Formula	Space group	System	Functional	Remark	Result	expt.
FeSi-type CrSi	-	-	r²SCAN	-	D_calc 5.39 g/cm3; energy relative to competing phases 69 meV per atom; E_coh per atom 4.24 eV atom⁻¹; total DOS at the Fermi energy 0.39 per eV per atom	density 5.38 g/cm³ (B20)
ZrSi	Fm-3m	-	a learned potential, on a structure that the potential relaxed and DFT didn't	-	equilibrium volume V0 from ML force field relaxation only (no DFT relaxation) 19.24 Å³/atom; MLIP formation energy (MLIP-relaxed structure, no DFT relaxation) -0.703 eV atom⁻¹; MLIP energy above competing phases (MLIP-relaxed structure, no DFT relaxation) 258 meV per atom	ZrSi (Cmcm): volume 17.49 Å³/atom (diffraction); ZrSi (phase not stated): formation enthalpy -0.8027 eV/atom
dolomite-type B2O6SnSr	-	-	derived from HSE06, and from the study of self-trapping (r2SCAN, with the carrier's self-interaction removed), with any spin-orbit correction	-	computed bandgap with any SOC correction, minus the depth of the electron polaron level 3.42 eV	-
BaO13S4	C2/c, monoclinic	-	r²SCAN	-	D_calc 2.99 g/cm3; energy relative to competing phases -40 meV per atom; E_coh per atom 4.43 eV atom⁻¹	-
In4AsSe3	I4/mmm	neutral In vacancy, In-rich	r2SCAN+rVV10	-	formation enthalpy 0.0 eV	-
NbPdTi2(1 1 0) slab	Fm-3m, cubic	-	r²SCAN	-	γ_surf 2.0 J m⁻²	-
Ag32Sn7IrSe32	Cm	-	r2SCAN+rVV10	-	total magnetic moment per atom 0.0 μB per atom	-
O2Pb(1 0 0) slab	Pnma, orthorhombic	-	r²SCAN	-	γ_surf 0.6 J m⁻²	-
ordered Mg0.25Cd0.25Zn0.5Te	I-42m, tetragonal	-	HSE06+D3	-	volume per atom 30 Å³/atom	-
O2ScSn	R-3m, rhombohedral	-	r²SCAN	the crystal is unstable	O2 release energy 3.62 eV per molecule	-
C4N10O2	P2_12_12_1, orthorhombic	-	the study of doping limits (r2SCAN+rVV10, against HSE06's band edges)	-	n-type doping limit below the conduction band minimum 1.62 eV	-
Li3N5W2(1 0 0) slab	I4_1, tetragonal	-	r²SCAN	perhaps lowered by a distortion	γ_surf 1.1 J m⁻²	-
GeSeCl2	Pnna	Ga on Ge's site	the study of a defect in DD-RSH-CAM (with r2SCAN+rVV10's lattice and size correction)	-	depth of the defect donor level below the conduction band edge (DD-RSH-CAM functional) 3.45 eV; acceptor charge transition level (CTL) of the defect above EV in DD-RSH-CAM 1.77 eV; deepest defect level from the nearest band edge (DD-RSH-CAM) 1.77 eV	-
Ir2Pd(0 1 3) slab	Immm, orthorhombic	-	r²SCAN	-	γ_surf 2.1 J m⁻²	-
KOTl	C2/m, monoclinic	-	optB86b-vdW	-	formation enthalpy -1.1 eV atom⁻¹	-
SeSi	Pnma, orthorhombic	-	r2SCAN+D4	-	interlayer slip barrier per unit area 8.71 meV Å⁻²; energy barrier for interlayer sliding at the more resistant gap if two exist 8.71 meV Å⁻²	-
Ag3As2Sr(0001) slab	R-3m, rhombohedral	slab: large	RPBE	relaxed again to a volume 9% larger than its try's	O adsorption energy (RPBE) -0.239 eV	-
InSbSeZn(11-20) slab	R3m, rhombohedral	-	r2SCAN+rVV10	-	γ_surf 0.3 J m⁻²	-
half-Heusler GePtTi	-	-	HSE06	-	computed band gap 1.6 eV	-
cubic O3Sb2	-	-	r²SCAN	-	volume per atom 18 Å³/atom	volume 17.34 Å³/atom (diffraction)
BiSc15Mo8O48	Fmm2	(100) surface	r²SCAN	-	γ_surf 0.8 J m⁻²	-
B16Ni8O48Sn7Ti	R-3, rhombohedral	-	r2SCAN+U	-	D_calc 5.05 g/cm3; energy relative to competing phases 1 meV per atom	-
Ge38I8NSb7	R3, rhombohedral	-	HSEsol	-	volume per atom 23 Å³/atom	-
InSbTe2	R-3m, rhombohedral	-	r2SCAN+rVV10	-	volume per atom 31 Å³/atom	-
HfPd5	Cmmm	(131) surface	r²SCAN	on (131), O next to Hf, H to Hf and Pd	ΔE‡_diss(H2O*, r²SCAN) 0.29 eV; r2SCAN transition-state energy for H2O dissociation -0.706 eV	-
Al3CTa5	P6_3/mcm, hexagonal	temperature: 1600	PET-MAD, by classical dynamics	-	average coefficient of linear thermal expansion between 300 K and 1600 K from MD simulations using a universal machine-learning potential 8.7 ppm/°C	-
Nb3Se4	P63/m	(10-10) surface, slab: large	the study of adsorption in BEEF-vdW (on RPBE's structures)	-	σ_BEEF-vdW(ΔE_ads(H)) 0.09 eV; σ_BEEF-vdW(ΔE_ads(Cl)) 0.13 eV; Bayesian error estimate (BEEF-vdW) for the difference in hydrogen and chlorine adsorption energies 0.09 eV	-
corundum-type Ga2O3	-	-	B3LYP	-	computed direct band gap 4.85 eV; computed Eg (with SOC) 4.62 eV; D_calc 6.30 g/cm3; energy relative to competing phases 61 meV per atom	smallest direct gap 5.3 eV (α (corundum)), band gap 5.1 eV (α, corundum), density 6.44 g/cm³ (alpha)
Sc4GeTe3	Cmmm	-	r2SCAN+rVV10	-	formation enthalpy -1.3 eV atom⁻¹	-
Ag8OsV7F48	R-3	-	r²SCAN	-	formation enthalpy -2.5 eV atom⁻¹	-
Ag2BGaSe4	I-4, tetragonal	-	a fit to the RPA's screening (on r2SCAN's bands)	-	inverse screening radius 1.25 Å⁻¹	-
Cu2HgSiSeS3	Pmn21	(010) surface, against: water	band alignment (HSE06, as a correction to r2SCAN+rVV10)	-	HER driving force of conduction-band electrons at pH 7 from HSE06 -0.19 eV; HSE06 driving force for water oxidation at pH 7 0.47 eV; limiting overpotential available for splitting neutral water on the most stable crystal face at the HSE06 level -0.19 eV	-